First-principles data

1. Th2Ru12As7 (P-6, No. 174): r²SCAN calculated density 11.05 g/cm³, formation energy ΔE_cp relative to the most competing phases 10 meV atom⁻¹, cohesive energy per atom 5.61 eV/atom, DOS(E_F) 0.23 per eV per atom
2. Th3NiSi2 (Pnma, No. 62): r²SCAN calculated band-gap energy 0.00 eV
3. Ca2BeSi2O7 (P-421m): G0W0 with the Bethe-Salpeter equation (from r2SCAN) lowest direct excitonic transition energy from G₀W₀ and the Bethe–Salpeter equation 7.78 eV, calculated exciton binding energy included in the optical gap 0.86 eV
4. Sr4AuZn3 (P4/mmm, No. 123): r²SCAN bulk modulus 32 GPa
5. Zr3O (P6322, No. 182), non-spin-polarized: r²SCAN average volume per atom 18.0 Å³/atom; vs measured: Zr3O (R-3c): volume 17.83 Å³/atom (diffraction)
6. Ti2Sn3O10 (Cmm2, No. 35), tin-site magnesium: the study of a defect (r2SCAN, against HSE06's band edges, with one trapped carrier's self-interaction removed) defect formation enthalpy at mid-gap E_F under the growth conditions most favourable to the defect 1.02 eV
7. Ag2InAlTe4 (I-4): r²SCAN heat of formation -0.41 eV/atom
8. Ti3W(PO4)6 (R3, No. 146): HSE calculated E_g (direct) 3.99 eV